| Compound | Space group | System | Functional | Remark | Result | observed |
|---|---|---|---|---|---|---|
| cubic CaIn | #221 | on the lattice of CaLi | DFT-HSE06 | - | B0 20 GPa | - |
| rhombohedral ordered AlSb0.5As0.5 | #166 | - | DFT-r2SCAN | doubtful: the gap is so narrow that the bands may be inverted | hole effective mass (harmonic mean over directions) 0.214 m0 | - |
| orthorhombic Nb3Co4Ge2Si2 | #71 | - | DFT-HSE06 | - | calculated energy band gap 0.00 eV | - |
| rhombohedral Zr2TiS3Se3 | #146 | - | HSE06+D3 | - | calculated direct gap Eg,dir 1.526 eV | - |
| tetragonal Hf3Nb3Ru4Ir2 | #123 | - | DFT-PBEsol | - | DOS within ~0.4 eV of EF 0.960 states/eV per atom | - |
| orthorhombic titanium orthosilicate (TiSiO4) | #47 | - | rigid-ion Morse (force field) | without LO-TO splitting | top zone-centre optical mode 970 cm⁻¹ | - |
| rhombohedral MgLa2SiO6 | #148 | - | SCAN | - | hole effective mass (harmonic mean over directions) 1.799 m0 | - |
| vacancy-ordered double perovskite cesium chlorostannate | #225 | - | DFT-PBEsol | - | B0 12 GPa | - |
| hexagonal Mo2AlN | #194 | - | DFT-r2SCAN | - | DOS within ~0.2 eV of EF 0.652 states/eV per atom | - |
| NiMoCl6 | R-3 | - | DFT-PBEsol | - | magnetization M 0.00 μB/atom | - |
| tetragonal FeCo2Ga | #123 | - | DFT-r2SCAN | - | magnetization M 1.27 μB/atom | FeCo2Ga (Fm-3m): saturation moment per atom = 1.292 μB |
| ErTiSi | P4/nmm | +2.4% biaxial strain in the (110) plane | WC | - | magnetization M 0.91 μB/atom | - |
| orthorhombic TaV2Si6 | #21 | +3% biaxial strain in the (001) plane | DFT-PBEsol | - | DOS within ~0.2 eV of EF 0.461 states/eV per atom; strain energy per atom 28.62 meV/atom; mean in-plane stress σ∥ (positive = tensile) 11.00 GPa | - |
| tetragonal Ca5PdAg4 | #123 | +1% uniaxial strain along [100], other dimensions held | MS-B86bl | - | calculated energy band gap 0.00 eV | - |
| trigonal ordered Zr0.5Ti1.5CSe | #156 | - | PET-OMat-S (machine-learned potential) | - | polycrystalline shear modulus in the Voigt-Reuss-Hill approximation 112.0 GPa; Hill-averaged Young's modulus 270.3 GPa; elastic stiffness coefficient c11 289.4 GPa; elastic stiffness coefficient c12 75.87 GPa; elastic stiffness coefficient c13 89.54 GPa; elastic stiffness coefficient c33 292.5 GPa | - |
| Nb2RhCu3Al2 | P3m1 | - | r2SCAN+SOC | - | calculated energy band gap 0.00 eV | - |